Relaxed structures from a DFT study of interstitial Na in MoTe2 (P63/mmc)

They can include metastable forms and reference structures, such as a clean host or a free molecule. Learned potentials proposed many of the starting structures, and made any amorphous part.

A periodic cell (Mo18NaTe36, charge +1), relaxed in r2SCAN+rVV10:
55
Lattice="10.6266 0 0 5.3133 9.2029 0 0 0 14.1809" pbc="T T T"
Te 5.318 1.038 1.808
Te 3.554 4.094 1.805
Te 7.081 4.094 1.798
Te 10.628 4.093 1.795
Te 8.855 7.164 1.795
Te 12.399 7.163 1.796
Te 1.836 1.063 1.887
Te 8.795 1.061 1.887
Te 5.314 7.093 1.888
Mo 3.573 2.068 3.632
Mo 7.052 2.073 3.631
Mo 10.625 2.06 3.62
Mo 5.317 5.075 3.631
Mo 8.85 5.111 3.595
Mo 12.397 5.111 3.595
Mo 7.097 8.175 3.621
Mo 10.623 8.184 3.595
Mo 14.148 8.172 3.623
Te 1.784 1.033 5.41
Te 5.318 1.016 5.421
Te 8.848 1.033 5.409
Te 3.534 4.105 5.423
Te 7.1 4.104 5.428
Te 10.627 4.101 5.394
Te 5.315 7.155 5.405
Te 8.865 7.156 5.394
Te 12.387 7.155 5.394
Te 3.555 2.049 8.78
Te 7.073 2.046 8.783
Te 10.624 2.05 8.764
Te 5.312 5.097 8.781
Te 8.84 5.098 8.75
Te 12.406 5.1 8.752
Te 7.091 8.168 8.763
Te 10.622 8.188 8.753
Te 14.155 8.17 8.764
Mo 1.79 1.03 10.549
Mo 10.624 4.128 10.544
Mo 8.887 7.132 10.544
Mo 12.366 7.136 10.544
Mo 5.316 1.018 10.581
Mo 8.843 1.029 10.553
Mo 3.542 4.092 10.58
Mo 7.089 4.091 10.582
Mo 5.314 7.142 10.552
Te 10.627 2.11 12.287
Te 7.143 8.142 12.287
Te 14.104 8.141 12.289
Te 3.538 2.039 12.377
Te 7.083 2.038 12.379
Te 5.31 5.11 12.378
Te 8.86 5.11 12.375
Te 12.385 5.109 12.37
Te 10.621 8.162 12.368
Na 0 0.001 14.178

A periodic cell (Mo18NaTe36, charge -1), relaxed in r2SCAN+rVV10:
55
Lattice="10.6266 0 0 5.3133 9.2029 0 0 0 14.1809" pbc="T T T"
Na 3.473 2.001 0.308
Te 7.11 4.116 1.818
Te 10.633 4.111 1.814
Te 5.326 7.14 1.847
Te 12.381 7.149 1.819
Te 8.87 7.153 1.824
Te 8.851 1.033 1.879
Te 1.635 0.945 2
Te 5.412 0.977 1.965
Te 3.553 4.194 1.967
Mo 8.88 5.12 3.633
Mo 14.136 8.121 3.638
Mo 3.532 2.035 3.664
Mo 7.111 2.13 3.67
Mo 10.563 2.144 3.681
Mo 5.393 5.117 3.671
Mo 12.334 5.155 3.662
Mo 7.103 8.069 3.678
Mo 10.629 8.104 3.666
Te 1.734 1.004 5.427
Te 5.333 1.018 5.427
Te 8.849 1.004 5.434
Te 3.545 4.104 5.426
Te 7.137 4.122 5.479
Te 10.619 4.13 5.487
Te 5.301 7.148 5.456
Te 8.876 7.126 5.476
Te 12.401 7.158 5.473
Te 3.558 2.058 8.74
Te 7.119 2.07 8.693
Te 10.598 2.06 8.692
Te 5.363 5.13 8.689
Te 12.338 5.136 8.681
Te 7.08 8.143 8.691
Te 10.617 8.123 8.68
Te 8.858 5.116 8.829
Te 14.16 8.172 8.846
Mo 1.655 0.949 10.458
Mo 5.472 0.91 10.46
Mo 3.536 4.301 10.456
Mo 8.856 1.114 10.553
Mo 7.031 4.06 10.557
Mo 10.694 4.057 10.555
Mo 5.394 7.101 10.553
Mo 12.298 7.101 10.554
Mo 8.859 7.239 10.554
Te 3.57 2.071 11.901
Te 8.857 5.114 12.303
Te 14.16 8.17 12.28
Te 7.071 2.037 12.37
Te 10.651 2.031 12.364
Te 5.308 5.103 12.379
Te 12.399 5.107 12.384
Te 7.08 8.205 12.368
Te 10.624 8.182 12.387

A periodic cell (Mo18NaTe36, atomic moments summing to 1 μB), relaxed in r2SCAN+rVV10:
55
Lattice="10.6266 0 0 5.3133 9.2029 0 0 0 14.1809" pbc="T T T"
Na 3.479 2.005 0.322
Te 7.115 4.111 1.826
Te 10.63 4.11 1.822
Te 8.87 7.154 1.829
Te 12.384 7.15 1.834
Te 8.852 1.032 1.866
Te 5.32 7.147 1.857
Te 1.639 0.947 2.009
Te 5.413 0.977 1.973
Te 3.552 4.195 1.97
Mo 8.879 5.124 3.638
Mo 14.141 8.147 3.643
Mo 3.534 2.038 3.67
Mo 7.123 2.116 3.674
Mo 10.554 2.133 3.682
Mo 5.39 5.115 3.673
Mo 12.334 5.143 3.669
Mo 7.109 8.069 3.683
Mo 10.623 8.106 3.672
Te 1.734 1.003 5.424
Te 5.332 1.019 5.43
Te 8.847 1.005 5.444
Te 3.546 4.105 5.428
Te 7.135 4.12 5.476
Te 10.613 4.125 5.485
Te 8.876 7.128 5.481
Te 5.296 7.151 5.455
Te 12.403 7.157 5.47
Te 3.547 2.048 8.718
Te 7.121 2.066 8.689
Te 10.594 2.056 8.689
Te 5.355 5.132 8.689
Te 12.356 5.135 8.687
Te 7.078 8.147 8.689
Te 10.628 8.137 8.688
Te 8.857 5.114 8.832
Te 14.166 8.178 8.83
Mo 3.54 4.25 10.449
Mo 5.448 0.945 10.452
Mo 1.658 0.958 10.455
Mo 10.702 4.047 10.549
Mo 5.386 7.118 10.55
Mo 8.857 7.249 10.548
Mo 8.857 1.106 10.551
Mo 7.021 4.051 10.551
Mo 12.325 7.116 10.551
Te 3.557 2.057 11.923
Te 8.856 5.112 12.291
Te 14.165 8.175 12.291
Te 7.067 2.031 12.366
Te 10.648 2.027 12.364
Te 5.294 5.102 12.363
Te 12.412 5.104 12.366
Te 7.079 8.205 12.363
Te 10.629 8.195 12.367

A periodic cell (Mo38NaTe76, charge +1), relaxed in r2SCAN+rVV10:
115
Lattice="-12.3977 -9.2029 0 -14.1688 6.1353 0 -7.0844 0 -14.1809" pbc="T T T"
Te -26.577 -5.103 -12.399
Te -23.036 -5.102 -12.401
Te -19.48 -5.121 -12.397
Te -15.924 -5.103 -12.402
Te -21.252 -2.053 -12.404
Te -17.708 -2.054 -12.415
Te -28.326 -2.037 -12.395
Te -24.795 -2.041 -12.413
Te -14.159 -2.033 -12.412
Te -10.616 -2.035 -12.394
Te -26.556 1.031 -12.402
Te -23.023 1.012 -12.4
Te -19.483 1.008 -12.401
Te -15.953 1.032 -12.411
Te -12.411 1.036 -12.401
Te -17.721 4.099 -12.39
Te -17.648 -8.142 -12.292
Te -8.917 1.062 -12.293
Te -21.251 4.021 -12.291
Mo -19.481 -7.132 -10.558
Mo -15.887 -7.125 -10.567
Mo -28.344 -4.082 -10.596
Mo -24.797 -4.078 -10.606
Mo -21.252 -4.096 -10.603
Mo -17.705 -4.094 -10.605
Mo -14.163 -4.074 -10.61
Mo -26.555 -1.021 -10.605
Mo -23.029 -1.027 -10.608
Mo -19.473 -1.031 -10.612
Mo -15.94 -1.019 -10.62
Mo -12.394 -1.012 -10.605
Mo -8.873 -1.03 -10.558
Mo -21.252 1.987 -10.569
Mo -17.721 2.046 -10.602
Mo -14.181 2.047 -10.608
Mo -24.785 2.052 -10.601
Mo -10.677 2.077 -10.569
Mo -19.463 5.104 -10.555
Te -17.687 -8.162 -8.779
Te -23.034 -5.083 -8.792
Te -19.477 -5.088 -8.788
Te -15.923 -5.078 -8.792
Te -12.395 -5.104 -8.816
Te -28.306 -2.042 -8.786
Te -24.792 -2.042 -8.806
Te -21.251 -2.045 -8.818
Te -17.701 -2.045 -8.817
Te -14.171 -2.032 -8.816
Te -10.645 -2.048 -8.788
Te -23.04 1 -8.791
Te -19.467 0.993 -8.792
Te -15.947 1.019 -8.816
Te -12.43 1.024 -8.792
Te -8.878 1.039 -8.779
Te -21.255 4.063 -8.778
Te -17.696 4.079 -8.784
Te -14.17 4.093 -8.812
Te -19.48 -7.161 -5.37
Te -15.955 -7.147 -5.397
Te -12.396 -7.13 -5.403
Te -24.773 -4.107 -5.403
Te -21.221 -4.092 -5.39
Te -17.704 -4.087 -5.365
Te -14.183 -4.061 -5.389
Te -10.611 -4.068 -5.39
Te -23.006 -1.019 -5.394
Te -19.479 -1.036 -5.365
Te -15.95 -1.023 -5.364
Te -12.401 -1.023 -5.364
Te -8.859 -1.026 -5.376
Te -5.345 -1.025 -5.396
Te -21.256 2.036 -5.366
Te -17.728 2.011 -5.39
Te -14.174 2.021 -5.393
Te -10.616 2.015 -5.39
Te -15.964 5.094 -5.403
Mo -14.187 -8.172 -3.627
Mo -22.973 -5.145 -3.613
Mo -19.47 -5.115 -3.573
Mo -15.93 -5.114 -3.58
Mo -12.398 -5.054 -3.612
Mo -8.866 -5.119 -3.58
Mo -21.256 -2.056 -3.578
Mo -24.778 -2.038 -3.624
Mo -17.711 -2.049 -3.561
Mo -14.178 -2.036 -3.57
Mo -10.622 -2.041 -3.573
Mo -7.096 -2.046 -3.577
Mo -19.488 1.006 -3.571
Mo -15.946 1.026 -3.576
Mo -12.398 1.029 -3.579
Mo -8.854 1.01 -3.576
Mo -5.307 1.015 -3.586
Mo -17.764 4.057 -3.615
Mo -14.17 4.065 -3.624
Te -12.399 -7.088 -1.89
Te -24.733 -4.129 -1.889
Te -16.003 5.074 -1.891
Te -15.93 -7.167 -1.791
Te -21.24 -4.104 -1.781
Te -17.698 -4.1 -1.77
Te -14.168 -4.076 -1.78
Te -10.628 -4.079 -1.782
Te -7.095 -4.099 -1.78
Te -23.035 -1.033 -1.788
Te -19.492 -1.035 -1.769
Te -15.943 -1.013 -1.766
Te -12.399 -1.014 -1.778
Te -8.856 -1.026 -1.769
Te -5.325 -1.031 -1.787
Te -17.727 2.035 -1.78
Te -10.614 2.035 -1.781
Te -7.074 2.035 -1.782
Te -14.171 2.054 -1.785
Na 0 0 -0.001

A periodic cell (Mo18NaTe36, charge +1), relaxed in HSE06:
55
Lattice="10.6266 0 0 5.3133 9.2029 0 0 0 14.1809" pbc="T T T"
Te 7.08 4.093 1.845
Te 10.628 4.093 1.842
Te 8.856 7.164 1.841
Te 12.399 7.163 1.842
Te 5.317 1.038 1.851
Te 1.829 1.06 1.918
Te 8.803 1.058 1.919
Te 3.553 4.093 1.85
Te 5.314 7.101 1.92
Mo 3.569 2.065 3.641
Mo 7.055 2.069 3.641
Mo 10.625 2.061 3.634
Mo 5.316 5.079 3.641
Mo 8.85 5.112 3.612
Mo 12.397 5.111 3.613
Mo 7.096 8.175 3.635
Mo 10.623 8.183 3.613
Mo 14.148 8.172 3.637
Te 1.783 1.033 5.396
Te 5.317 1.017 5.407
Te 8.849 1.032 5.396
Te 3.536 4.102 5.407
Te 7.098 4.102 5.411
Te 10.628 4.104 5.387
Te 5.315 7.153 5.397
Te 8.866 7.157 5.389
Te 12.385 7.155 5.39
Te 3.554 2.048 8.785
Te 7.074 2.046 8.786
Te 10.624 2.049 8.778
Te 5.311 5.099 8.787
Te 8.841 5.101 8.763
Te 12.404 5.101 8.767
Te 7.09 8.17 8.778
Te 10.623 8.186 8.768
Te 14.156 8.17 8.779
Mo 1.791 1.031 10.537
Mo 8.843 1.028 10.54
Mo 10.624 4.124 10.533
Mo 5.315 7.142 10.54
Mo 8.885 7.134 10.533
Mo 12.37 7.138 10.534
Mo 5.317 1.019 10.562
Mo 3.543 4.092 10.561
Mo 7.089 4.091 10.562
Te 3.54 2.039 12.332
Te 7.084 2.039 12.333
Te 10.626 2.102 12.254
Te 5.311 5.109 12.333
Te 8.859 5.11 12.328
Te 12.387 5.109 12.324
Te 7.136 8.145 12.255
Te 14.111 8.143 12.256
Te 10.622 8.165 12.324
Na 0 0 14.178

A periodic cell (Mo18NaTe36, net moment 1 μB), relaxed in HSE06:
55
Lattice="10.6266 0 0 5.3133 9.2029 0 0 0 14.1809" pbc="T T T"
Te 5.317 1.038 1.886
Te 3.553 4.093 1.886
Te 7.083 4.094 1.88
Te 10.629 4.094 1.881
Te 8.855 7.164 1.879
Te 12.398 7.162 1.881
Te 1.819 1.055 1.954
Te 8.811 1.053 1.954
Te 5.314 7.109 1.955
Mo 3.566 2.063 3.675
Mo 7.058 2.068 3.675
Mo 10.624 2.061 3.675
Mo 5.317 5.081 3.676
Mo 8.851 5.113 3.652
Mo 12.398 5.111 3.653
Mo 7.096 8.174 3.675
Mo 10.623 8.184 3.652
Mo 14.149 8.172 3.678
Te 1.782 1.033 5.437
Te 5.316 1.021 5.443
Te 8.847 1.033 5.438
Te 3.538 4.099 5.446
Te 7.096 4.101 5.447
Te 10.627 4.103 5.429
Te 5.315 7.152 5.438
Te 8.864 7.158 5.43
Te 12.385 7.155 5.432
Te 8.838 5.097 8.728
Te 12.404 5.101 8.739
Te 10.622 8.187 8.741
Te 7.073 2.047 8.755
Te 3.556 2.051 8.754
Te 10.624 2.054 8.758
Te 5.311 5.096 8.757
Te 7.093 8.166 8.758
Te 14.158 8.171 8.752
Mo 1.8 1.039 10.498
Mo 5.319 1.027 10.522
Mo 8.835 1.038 10.499
Mo 3.543 4.093 10.522
Mo 7.088 4.088 10.523
Mo 10.619 4.142 10.496
Mo 5.311 7.128 10.5
Mo 8.9 7.114 10.495
Mo 12.363 7.132 10.496
Te 10.624 2.102 12.202
Te 7.135 8.142 12.202
Te 14.115 8.146 12.207
Te 3.543 2.042 12.287
Te 7.082 2.039 12.289
Te 5.31 5.105 12.289
Te 8.853 5.105 12.294
Te 12.389 5.109 12.28
Te 10.621 8.169 12.277
Na 0 -0.001 14.157

A periodic cell (Mo18NaTe36, charge -1), relaxed in HSE06:
55
Lattice="10.6266 0 0 5.3133 9.2029 0 0 0 14.1809" pbc="T T T"
Na 3.267 1.881 0.345
Te 10.646 4.168 1.804
Te 5.326 7.1 1.894
Te 8.889 7.18 1.883
Te 12.371 7.158 1.888
Te 5.396 1.02 1.973
Te 8.903 1 1.988
Te 3.543 4.15 2.006
Te 7.156 4.106 1.956
Te 1.548 0.926 2.174
Mo 3.544 2.021 3.7
Mo 7.112 2.043 3.712
Mo 10.528 2.35 3.73
Mo 5.346 5.117 3.706
Mo 12.318 5.143 3.692
Mo 8.989 5.175 3.675
Mo 7.102 7.972 3.731
Mo 14.157 8.036 3.676
Mo 10.626 8.182 3.696
Te 1.673 0.994 5.39
Te 8.912 0.966 5.402
Te 3.531 4.083 5.429
Te 7.174 4.117 5.426
Te 5.324 1.044 5.464
Te 5.291 7.107 5.494
Te 8.911 7.154 5.504
Te 12.384 7.163 5.471
Te 10.638 4.207 5.577
Te 3.554 2.053 8.717
Te 7.123 2.064 8.669
Te 10.604 2.054 8.679
Te 5.353 5.123 8.672
Te 12.37 5.138 8.678
Te 10.631 8.146 8.677
Te 7.079 8.16 8.679
Te 8.852 5.116 8.808
Te 14.168 8.179 8.807
Mo 1.68 0.973 10.434
Mo 5.446 0.953 10.428
Mo 3.548 4.241 10.429
Mo 8.861 1.108 10.511
Mo 7.021 4.048 10.511
Mo 10.7 4.051 10.505
Mo 5.385 7.113 10.506
Mo 12.33 7.12 10.51
Mo 8.858 7.248 10.506
Te 3.579 2.067 11.923
Te 8.856 5.114 12.221
Te 14.168 8.175 12.219
Te 7.076 2.033 12.303
Te 10.649 2.036 12.297
Te 5.303 5.106 12.302
Te 12.41 5.109 12.299
Te 7.08 8.204 12.291
Te 10.632 8.195 12.3

A periodic cell (Mo18NaTe36, charge -1, net moment 2 μB), relaxed in HSE06 with forces of up to 0.16 eV/Å left:
55
Lattice="10.6266 0 0 5.3133 9.2029 0 0 0 14.1809" pbc="T T T"
Na 3.281 1.901 0.29
Te 10.646 4.147 1.839
Te 8.868 1.021 1.942
Te 7.136 4.107 1.931
Te 5.323 7.125 1.893
Te 8.888 7.164 1.882
Te 12.389 7.16 1.889
Te 5.385 1.011 1.952
Te 3.557 4.157 1.984
Te 1.595 0.928 2.124
Mo 3.551 2.031 3.686
Mo 7.09 2.053 3.696
Mo 10.542 2.243 3.72
Mo 5.349 5.124 3.696
Mo 8.941 5.141 3.667
Mo 12.355 5.128 3.686
Mo 7.112 8.009 3.722
Mo 14.161 8.103 3.671
Mo 10.631 8.182 3.686
Te 1.712 0.997 5.403
Te 8.859 0.992 5.433
Te 3.545 4.087 5.433
Te 7.148 4.116 5.432
Te 5.315 1.034 5.457
Te 10.638 4.179 5.53
Te 5.289 7.128 5.484
Te 8.911 7.142 5.49
Te 12.398 7.163 5.46
Te 7.154 2.094 8.644
Te 10.572 2.082 8.65
Te 5.35 5.139 8.701
Te 12.367 5.135 8.698
Te 10.621 8.131 8.718
Te 7.095 8.155 8.729
Te 3.554 2.009 8.754
Te 8.858 5.091 8.798
Te 14.161 8.203 8.825
Mo 1.569 1.028 10.444
Mo 5.559 0.991 10.432
Mo 3.546 4.223 10.435
Mo 8.859 1.138 10.519
Mo 10.68 4.049 10.518
Mo 7.044 4.055 10.519
Mo 5.358 7.137 10.52
Mo 8.862 7.139 10.523
Mo 12.352 7.125 10.522
Te 3.586 2.007 11.884
Te 14.161 8.201 12.231
Te 7.096 2.055 12.345
Te 10.619 2.054 12.35
Te 5.298 5.109 12.294
Te 8.858 5.084 12.261
Te 12.414 5.1 12.3
Te 7.092 8.199 12.282
Te 10.624 8.184 12.29

A periodic cell (Mo18NaTe36, net moment 1 μB), relaxed in HSE06 with forces of up to 0.11 eV/Å left:
55
Lattice="10.6266 0 0 5.3133 9.2029 0 0 0 14.1809" pbc="T T T"
Na 3.412 1.968 0.344
Te 8.857 1.031 1.935
Te 7.117 4.105 1.924
Te 10.638 4.146 1.856
Te 5.321 7.142 1.924
Te 8.903 7.146 1.866
Te 12.385 7.151 1.874
Te 5.394 0.984 1.994
Te 3.546 4.177 1.997
Te 1.603 0.928 2.085
Mo 3.531 2.035 3.683
Mo 7.103 2.069 3.706
Mo 10.542 2.221 3.712
Mo 5.348 5.112 3.705
Mo 8.911 5.141 3.672
Mo 12.358 5.15 3.696
Mo 7.171 8.019 3.712
Mo 10.645 8.134 3.697
Mo 14.105 8.127 3.675
Te 1.711 0.99 5.4
Te 5.31 1.024 5.442
Te 8.858 1.005 5.445
Te 3.538 4.086 5.437
Te 7.136 4.116 5.453
Te 10.625 4.166 5.518
Te 8.914 7.124 5.509
Te 5.297 7.154 5.454
Te 12.401 7.158 5.49
Te 3.546 2.047 8.725
Te 7.123 2.064 8.681
Te 10.596 2.054 8.686
Te 5.351 5.134 8.681
Te 12.367 5.136 8.684
Te 7.077 8.149 8.684
Te 10.632 8.143 8.684
Te 8.857 5.114 8.821
Te 14.166 8.178 8.819
Mo 1.668 0.963 10.435
Mo 5.439 0.955 10.432
Mo 3.546 4.236 10.432
Mo 8.857 1.105 10.518
Mo 10.703 4.049 10.513
Mo 7.021 4.053 10.517
Mo 5.386 7.118 10.517
Mo 12.33 7.119 10.517
Mo 8.858 7.249 10.513
Te 3.557 2.054 11.924
Te 8.857 5.113 12.227
Te 14.165 8.175 12.229
Te 7.07 2.033 12.306
Te 10.646 2.029 12.303
Te 5.298 5.105 12.306
Te 12.415 5.106 12.304
Te 7.08 8.203 12.303
Te 10.631 8.199 12.305

A periodic cell (Mo18NaTe36, charge +1), relaxed in DD-RSH-CAM:
55
Lattice="10.6266 0 0 5.3133 9.2029 0 0 0 14.1809" pbc="T T T"
Te 5.317 1.038 1.845
Te 3.553 4.094 1.845
Te 7.081 4.093 1.839
Te 10.628 4.094 1.836
Te 8.856 7.165 1.836
Te 12.399 7.163 1.836
Te 1.83 1.061 1.915
Te 8.801 1.059 1.916
Te 5.314 7.1 1.917
Mo 3.571 2.066 3.64
Mo 7.054 2.07 3.64
Mo 10.625 2.061 3.633
Mo 5.316 5.077 3.641
Mo 8.849 5.112 3.611
Mo 12.397 5.111 3.612
Mo 7.097 8.174 3.634
Mo 10.622 8.183 3.612
Mo 14.148 8.171 3.637
Te 1.783 1.033 5.399
Te 5.317 1.017 5.41
Te 8.848 1.033 5.4
Te 3.535 4.102 5.411
Te 7.099 4.103 5.415
Te 10.628 4.104 5.39
Te 5.315 7.153 5.4
Te 8.866 7.157 5.391
Te 12.385 7.155 5.393
Te 3.554 2.048 8.782
Te 7.073 2.046 8.783
Te 10.624 2.049 8.775
Te 5.311 5.099 8.784
Te 8.84 5.1 8.759
Te 12.404 5.101 8.763
Te 7.09 8.17 8.775
Te 10.623 8.186 8.764
Te 14.156 8.17 8.776
Mo 1.791 1.031 10.537
Mo 8.843 1.029 10.54
Mo 10.624 4.125 10.533
Mo 5.315 7.141 10.541
Mo 8.886 7.133 10.534
Mo 12.368 7.138 10.534
Mo 5.317 1.019 10.563
Mo 3.543 4.092 10.563
Mo 7.089 4.091 10.563
Te 3.54 2.039 12.338
Te 7.084 2.038 12.339
Te 10.626 2.103 12.257
Te 5.311 5.109 12.338
Te 8.859 5.11 12.335
Te 12.386 5.109 12.33
Te 7.138 8.144 12.258
Te 14.11 8.142 12.259
Te 10.622 8.165 12.329
Na 0 0 14.178

A periodic cell (Mo18NaTe36, net moment 1 μB), relaxed in DD-RSH-CAM with forces of up to 0.17 eV/Å left:
55
Lattice="10.6266 0 0 5.3133 9.2029 0 0 0 14.1809" pbc="T T T"
Te 5.317 1.034 1.849
Te 3.549 4.096 1.847
Te 7.081 4.095 1.845
Te 10.629 4.093 1.842
Te 8.857 7.164 1.838
Te 12.402 7.164 1.837
Te 1.821 1.056 1.915
Te 8.809 1.055 1.917
Te 5.315 7.109 1.92
Mo 3.564 2.063 3.642
Mo 7.06 2.064 3.644
Mo 10.625 2.057 3.643
Mo 5.313 5.084 3.644
Mo 8.851 5.115 3.618
Mo 12.396 5.116 3.618
Mo 7.099 8.176 3.642
Mo 10.625 8.178 3.617
Mo 14.149 8.175 3.644
Te 1.783 1.032 5.412
Te 5.314 1.015 5.413
Te 8.849 1.031 5.414
Te 3.534 4.101 5.416
Te 7.096 4.102 5.418
Te 10.628 4.104 5.402
Te 5.315 7.156 5.411
Te 8.868 7.158 5.405
Te 12.387 7.157 5.407
Te 3.591 2.082 8.726
Te 7.026 2.079 8.713
Te 10.626 2.007 8.82
Te 5.312 5.076 8.76
Te 8.837 5.09 8.756
Te 12.402 5.093 8.754
Te 7.094 8.164 8.781
Te 10.626 8.194 8.778
Te 14.166 8.178 8.797
Mo 1.939 1.061 10.533
Mo 8.683 1.098 10.534
Mo 10.623 4.136 10.528
Mo 5.331 7.059 10.536
Mo 8.89 7.119 10.529
Mo 12.364 7.116 10.528
Mo 5.318 1.072 10.56
Mo 3.548 4.085 10.559
Mo 7.074 4.068 10.559
Te 10.628 2.059 12.195
Te 7.142 8.138 12.245
Te 14.118 8.152 12.225
Te 8.855 5.098 12.329
Te 12.384 5.102 12.329
Te 10.625 8.173 12.306
Te 3.574 2.071 12.387
Te 7.04 2.071 12.402
Te 5.312 5.087 12.355
Na 15.936 9.201 14.135

A periodic cell (Mo18NaTe36, charge -1), relaxed in DD-RSH-CAM:
55
Lattice="10.6266 0 0 5.3133 9.2029 0 0 0 14.1809" pbc="T T T"
Na 3.466 1.994 0.315
Te 10.632 4.116 1.849
Te 8.853 1.035 1.917
Te 7.112 4.117 1.858
Te 5.327 7.14 1.887
Te 8.872 7.152 1.864
Te 12.382 7.151 1.859
Te 1.631 0.943 2.031
Te 5.41 0.976 1.991
Te 3.552 4.189 1.994
Mo 8.883 5.12 3.648
Mo 3.531 2.031 3.668
Mo 7.109 2.127 3.681
Mo 10.56 2.154 3.693
Mo 5.39 5.115 3.684
Mo 12.334 5.155 3.674
Mo 7.105 8.063 3.693
Mo 10.631 8.105 3.68
Mo 14.135 8.122 3.653
Te 1.732 1.004 5.416
Te 5.33 1.02 5.417
Te 8.85 1.008 5.426
Te 3.544 4.099 5.413
Te 7.137 4.123 5.472
Te 10.62 4.135 5.483
Te 5.302 7.146 5.452
Te 8.88 7.126 5.471
Te 12.4 7.157 5.465
Te 7.117 2.069 8.7
Te 10.598 2.058 8.7
Te 5.362 5.131 8.692
Te 12.341 5.137 8.68
Te 7.08 8.146 8.7
Te 10.619 8.125 8.681
Te 3.559 2.057 8.756
Te 8.859 5.117 8.842
Te 14.158 8.171 8.857
Mo 3.535 4.297 10.446
Mo 5.471 0.911 10.452
Mo 1.659 0.953 10.45
Mo 8.856 1.119 10.539
Mo 7.025 4.058 10.543
Mo 10.704 4.055 10.539
Mo 5.399 7.1 10.539
Mo 12.293 7.098 10.538
Mo 8.862 7.249 10.54
Te 3.571 2.072 11.895
Te 14.157 8.168 12.233
Te 7.07 2.035 12.334
Te 10.651 2.03 12.326
Te 5.304 5.101 12.343
Te 8.858 5.115 12.256
Te 12.4 5.107 12.349
Te 7.08 8.206 12.33
Te 10.625 8.182 12.353

A periodic cell (Mo18NaTe36, charge -1), relaxed in DD-RSH-CAM with forces of up to 0.12 eV/Å left:
55
Lattice="10.6266 0 0 5.3133 9.2029 0 0 0 14.1809" pbc="T T T"
Na 3.412 1.971 0.303
Te 10.636 4.142 1.842
Te 8.858 1.032 1.918
Te 7.117 4.104 1.901
Te 5.321 7.14 1.902
Te 8.898 7.148 1.858
Te 12.388 7.154 1.861
Te 5.394 0.986 1.981
Te 3.545 4.177 1.99
Te 1.611 0.932 2.067
Mo 3.53 2.032 3.676
Mo 7.105 2.076 3.694
Mo 10.549 2.211 3.702
Mo 5.357 5.112 3.694
Mo 8.905 5.133 3.659
Mo 12.35 5.153 3.685
Mo 7.157 8.029 3.703
Mo 10.645 8.133 3.687
Mo 14.114 8.127 3.663
Te 1.717 0.994 5.405
Te 5.314 1.024 5.437
Te 8.857 1.006 5.441
Te 3.538 4.091 5.429
Te 7.135 4.114 5.453
Te 10.622 4.16 5.507
Te 5.298 7.15 5.457
Te 8.906 7.124 5.494
Te 12.404 7.161 5.48
Te 10.599 2.045 8.707
Te 7.121 2.078 8.723
Te 5.364 5.129 8.72
Te 12.325 5.141 8.656
Te 10.616 8.102 8.653
Te 7.074 8.157 8.704
Te 3.587 2.07 8.755
Te 8.882 5.129 8.799
Te 14.132 8.159 8.833
Mo 5.46 0.837 10.441
Mo 1.685 0.973 10.448
Mo 3.462 4.313 10.44
Mo 8.864 1.077 10.529
Mo 7.114 4.11 10.534
Mo 10.693 4.061 10.525
Mo 5.366 7.139 10.527
Mo 12.279 7.09 10.529
Mo 8.866 7.233 10.525
Te 3.617 2.089 11.883
Te 14.134 8.157 12.24
Te 7.077 2.045 12.298
Te 10.65 2.023 12.309
Te 5.313 5.109 12.3
Te 8.886 5.13 12.278
Te 7.078 8.21 12.308
Te 12.38 5.11 12.354
Te 10.617 8.165 12.358

A periodic cell (Mo18NaTe36, net moment 1 μB), relaxed in DD-RSH-CAM with forces of up to 0.15 eV/Å left:
55
Lattice="10.6266 0 0 5.3133 9.2029 0 0 0 14.1809" pbc="T T T"
Na 3.415 1.97 0.344
Te 10.637 4.148 1.85
Te 8.857 1.033 1.929
Te 7.118 4.105 1.919
Te 5.322 7.142 1.918
Te 8.905 7.145 1.859
Te 12.384 7.15 1.864
Te 5.397 0.981 1.992
Te 3.545 4.182 1.996
Te 1.601 0.927 2.081
Mo 3.529 2.034 3.68
Mo 7.104 2.07 3.706
Mo 10.542 2.225 3.711
Mo 5.35 5.111 3.705
Mo 8.909 5.14 3.671
Mo 12.355 5.155 3.696
Mo 7.175 8.017 3.711
Mo 10.648 8.129 3.696
Mo 14.099 8.125 3.672
Te 1.712 0.99 5.402
Te 5.31 1.023 5.442
Te 8.857 1.006 5.448
Te 3.537 4.087 5.437
Te 7.136 4.116 5.457
Te 10.625 4.168 5.522
Te 8.916 7.123 5.513
Te 5.298 7.154 5.457
Te 12.401 7.158 5.497
Te 3.546 2.046 8.725
Te 7.123 2.064 8.677
Te 10.596 2.054 8.682
Te 5.351 5.134 8.676
Te 12.366 5.136 8.679
Te 7.077 8.149 8.68
Te 10.632 8.143 8.679
Te 8.857 5.114 8.822
Te 14.166 8.178 8.82
Mo 1.665 0.961 10.436
Mo 5.443 0.953 10.433
Mo 3.546 4.24 10.433
Mo 8.857 1.108 10.52
Mo 10.706 4.047 10.515
Mo 7.019 4.052 10.518
Mo 5.388 7.116 10.518
Mo 12.328 7.118 10.518
Mo 8.858 7.252 10.514
Te 3.557 2.053 11.922
Te 8.857 5.113 12.229
Te 14.164 8.174 12.231
Te 7.069 2.032 12.313
Te 10.646 2.029 12.31
Te 5.297 5.105 12.313
Te 12.415 5.106 12.311
Te 7.08 8.203 12.31
Te 10.631 8.198 12.312
